DFT-HSE06 gives rutile FeF2 (P4_2/mnm, #136) a maximum magnetic moment on an individual atom of 3.46 Bohr magnetons, a magnetization of 0.00 T and an energy advantage of parallel spin alignment over the best alternative arrangement of -20 meV per magnetic atom. In experiments on it, the ordered moment is 4.05 μB (rutile, powder, for Fe, neutron diffraction). In experiments on FeF2 (amorphous), the saturation moment per atom is 1.3 μB (film, approximate; saturated at high field, below 21 K, magnetization). DFT-r2SCAN gives NpBi3 (Pm-3m, #221) a magnetic moment per atom of 0.0 Bohr magnetons per atom. the Bethe-Salpeter equation (on r2SCAN's bands) gives K2TiSi3O9 (R3, #146) a BSE-calculated electron–hole binding energy of the lowest-lying spin-singlet exciton of 2.170 eV, a singlet–triplet exchange splitting of the lowest exciton of 218.8 meV, a lowest bright exciton oscillator strength for optimally polarised light of 0.2 per nm³, a total oscillator strength f_tot of the first bright exciton of 0.17 per nm³, an energy of the first non-dark singlet exciton relative to the lowest singlet of 22 meV and an energy separation from S_1 to the first bright excitonic state of 137 meV. r2SCAN+rVV10 gives Pd5SnSe2 (I4/mmm) a width of the hyperbolic energy window of 0.00 eV, a C* (CIE L*C*h) of 2, a CIE L* of 82, a CIELAB a* of 0.00, a CIELAB yellow-blue coordinate b* of -2 and a lowest principal plasma energy of 1.90 eV.